{"formula": "thorium oxytelluride (ThOTe)", "sg": "P4/nmm", "observed": "optical gap 1.45 eV (at an unstated temperature, by optical absorption, on a single crystal)", "xc": "r2SCAN0", "remark": "it relaxed far from the starting structure", "calculated smallest direct gap [eV]": 2.33}
{"formula": "CsNbB2O6", "sg": "Pmn2_1", "xc": "r2SCAN+D3", "calculated smallest direct gap [eV]": 3.96}
{"formula": "α-rhodium(III) oxide", "case": "r2SCAN-optimized structure", "observed": "Rh2O3 (III, Pbca): band gap 1.2 eV", "xc": "HSE06 with spin-orbit coupling", "calculated smallest direct gap [eV]": 2.70}
{"formula": "wolframite-type magnesium tungstate", "sg": "P2/c", "case": "r2SCAN-optimized structure", "observed": "band gap 4.95 eV (77 K, excitation threshold of thermally stimulated luminescence)", "xc": "PBE0", "calculated smallest direct gap [eV]": 5.70}
{"formula": "Mn2ZnAs2", "sg": "P-3m1", "case": "r2SCAN-optimized structure", "xc": "hybrid DFT (HSE06)", "calculated smallest direct gap [eV]": 1.25}
{"formula": "paramelaconite (Cu4O3)", "observed": "Cu4O3 (tetragonal paramelaconite, I41/amd): smallest direct gap 1.65 eV (film, UV-vis transmittance and reflectance)", "xc": "revPBE+D3", "calculated smallest direct gap [eV]": 0.32}
{"formula": "perovskite BaZrS3", "sg": "Pnma", "case": "on the r2SCAN+rVV10 structure", "observed": "band gap 1.78 eV (powder, diffuse reflectance)", "xc": "B3LYP", "calculated smallest direct gap [eV]": 2.22}
{"formula": "Cs3Bi2Br9", "sg": "P-3m1", "case": "on the r2SCAN+rVV10 structure", "observed": "band gap 2.5 eV", "xc": "DD-r2SCANH with spin-orbit coupling", "calculated smallest direct gap [eV]": 3.26}
{"formula": "Ag2Nb(S2)(P2S6)", "sg": "Pnma", "xc": "vdW-DF-cx", "calculated smallest direct gap [eV]": 1.54}
{"formula": "monoclinic sodium antimony disulfide", "sg": "C2/c", "observed": "NaSbS2 (alloy, Fm-3m): smallest direct gap 2.0 eV (film, optical absorption)", "xc": "r2SCAN0", "calculated smallest direct gap [eV]": 2.45}
{"formula": "BGSe (BaGa4Se7)", "sg": "Pc", "observed": "band gap 2.64 eV", "xc": "B3LYP", "calculated smallest direct gap [eV]": 2.58}
{"formula": "Na3WO4Cl", "sg": "P4/nmm", "case": "on the r2SCAN structure", "xc": "DD-r2SCANH with spin-orbit coupling", "calculated smallest direct gap [eV]": 8.60}